Calculated properties

Task: estimate the r²SCAN result for a neutral Al vacancy in AgAlSiTe4 [I-4] (35-atom cell, from the pure elements).
Answer: formation energy 3.0 eV

Task: estimate the HSE result for the GeSi3(001) surface [Pmmn] (10.9 Å slab, dangling bonds saturated with H).
Answer: distance between the film's outermost nuclei other than H 9.559 Å and shortest distance between two atoms other than H 2.344 Å

Q: What does r²SCAN give for the Sc3SiN(100) surface [P4/mbm] (6.0 Å slab)?
A: The mean distance to the nearest neighbour is 2.258 Å, the distance between the film's outermost nuclei is 5.343 Å and the shortest distance between two atoms is 2.044 Å.

Task: estimate the r²SCAN result for Co substituting for Mn (next to 6 Al and 6 Mn) in gamma2-Mn5Al8 [R3m] (1 in 10).
Answer: lattice constant a 12.73 Å, lattice constant c 7.849 Å, mean distance from the doped site to its 12 nearest neighbours 2.622 Å and change in volume per atom -0.854 %

Task: estimate the PET-MAD-S 1.6 (machine-learned potential) result for Pt2La2Si3Ge [Amm2].
Answer: volume 20 Å³/atom

Task: estimate the MS0 result for Ir substituting for Sn (6-fold site) in Sn3O4 [P21/c] (1 in 12) (remark: doubtful: it includes the strain energy of another functional's geometry).
Answer: substitution energy 4.0 eV

Q: What does r²SCAN give for Zr3Mn3Ge2Si [P-62m]?
A: The magnetic moment is 0.9 μB/atom.

Task: estimate the PET-OMat-S (machine-learned potential) result for LuYCsBr7 [Amm2].
Answer: shear modulus (Hill average) 12.91 GPa, Young's modulus (Hill average) 33.24 GPa, highest zone-centre vibration of the computed cell 174.1 cm⁻¹, energy of mixing from CsY2Br7 and CsLu2Br7 in the Cmmm structure 0.921 meV/atom, Poisson's ratio (Hill average) 0.288 and longitudinal speed of sound in a polycrystal 3.147 km/s

Q: What does r²SCAN give for PbGe4 [Imm2]?
A: The formation energy is 0.1 eV/atom.

Q: What does HSE give for Ag2AlBS4 [C2]?
A: The onset of strong absorption (10 per μm) is 4.191 eV, the reflectance at 589 nm is 19.85 %, the refractive index at 589 nm is 2.607, the extinction coefficient at 589 nm is 0.000, the refractive index at 193 nm is 2.708 and the extinction coefficient at 193 nm is 1.814.

Task: estimate the r²SCAN result for the CsCl-type AlOs(110) surface (6.4 Å slab).
Answer: calculated band gap 0.0 eV
In experiments on bulk AlOs (Pm-3m), the band gap is 0 eV (a metal, no gap).

Q: What does r²SCAN give for substitutional O on the C site (O_C) in MAX-phase GaTa2C (1-in-8 replacement)?
A: The lattice constant a is 3.076 Å, the lattice constant c is 13.76 Å, the mean distance from the doped site to its 6 nearest neighbours is 2.246 Å and the change in volume per atom is -0.535 %.

Task: estimate the HSE result for a neutral Au interstitial in AuRhO2 [P63/mmc] (32-atom cell, from the pure elements) (remark: doubtful: it includes the strain energy of another functional's geometry).
Answer: formation energy 6.8 eV

Q: What does GGA-PBEsol give for AuSn [Pnma]?
A: The volume is 21 Å³/atom.
Experiment gives AuSn (P63/mmc) a volume of 22.35 Å³/atom (diffraction).

Task: estimate the HSE result for the bismuth orthoborate(001) surface [P21/c] (7.9 Å slab).
Answer: ionization potential 6.7 eV

Q: What does MS-PBEl give for substitutional P on the Se site (P_Se) (4-fold site) in beta-copper(II) selenide (1-in-18 replacement)?
A: The density of states within about 0.4 eV of the Fermi level is 0.429 states/eV per atom.

Q: What does GGA-PBEsol give for the MoTi2(001) surface [I4/mmm] (14.1 Å slab)?
A: The density of states within about 0.2 eV of the Fermi level is 1.608 states/eV per atom.

Task: estimate the GGA-PBEsol result for Au6Ag2Zn3 [C2/m].
Answer: formation energy -0.2 eV/atom

Q: What does MACE-MPA-0 (machine-learned potential) give for SnCuInS3 [Ama2]?
A: The highest zone-centre vibration of the computed cell is 264.5 cm⁻¹.

Q: What does r²SCAN give for the CoY2Si2(010) surface [C2/m] (4.1 Å slab)?
A: The magnetic moment is 0.2 μB/atom.

Q: What does GGA-PBEsol give for the InCo4S8(001) surface [F-43m] (9.6 Å slab)?
A: The density of states within about 0.2 eV of the Fermi level is 0.527 states/eV per atom.

Q: What does r2SCAN+SOC give for the TlSe-type GaInSe2(100) surface [I4/mcm] (8.1 Å slab)?
A: The density of states within about 0.2 eV of the Fermi level is 0.122 states/eV per atom.

Q: What does r2SCAN+rVV10 give for the (110) surface of Co2Ge3O8 [C2/m] (14.7 Å film)?
A: The largest spin moment on one atom is 2.602 μB.

Task: estimate the PBEsol+D3(BJ)-ATM result for the AuV(010) surface [P21/m] (5.5 Å slab).
Answer: density of states within about 0.2 eV of the Fermi level 0.815 states/eV per atom

Task: estimate the PET-OMat-S (machine-learned potential) result for Ca substituting for Pt (site 1 of 3) in PtS [P42/m] (1 in 16).
Answer: substitution energy -1.7 eV

Q: What does PET-OMat-S (machine-learned potential) give for AlFe4Hf5 [P4/mmm]?
A: The elastic constant C44 is 60.29 GPa, the Poisson's ratio (Hill average) is 0.322, the longitudinal speed of sound in a polycrystal is 4.324 km/s, the transverse speed of sound in a polycrystal is 2.218 km/s and the elastic Debye temperature is 292.7 K.

Task: estimate the GGA-PBEsol result for the (110) surface of La4CuZn [P4/mmm] (7.9 Å film).
Answer: work function 2.9 eV

Task: estimate the HSE result for the (010) surface of IrSi [P21/c] (11.4 Å film).
Answer: calculated band gap 0.0 eV

Q: What does r2SCAN+D3(BJ)-ATM+SOC give for a free-standing 2D crystal of W2S3Te [Cm] (1 monolayer)?
A: The calculated band gap is 1.4 eV.

Q: What does r²SCAN give for Cd6Se5Te [Pmm2]?
A: The lattice constant a is 4.391 Å, the lattice constant b is 13.18 Å and the lattice constant c is 6.188 Å.

Task: estimate the GGA-PBEsol result for a neutral interstitial O atom (O_i) in TiSi2NbC4 [P3m1] (32-atom supercell, elemental reference states).
Answer: formation energy -1.6 eV

Q: What does GGA-PBEsol give for the Ca4Sr2Ba(11-20) surface [P3m1] (6.0 Å slab)?
A: The density of states within about 0.2 eV of the Fermi level is 1.593 states/eV per atom.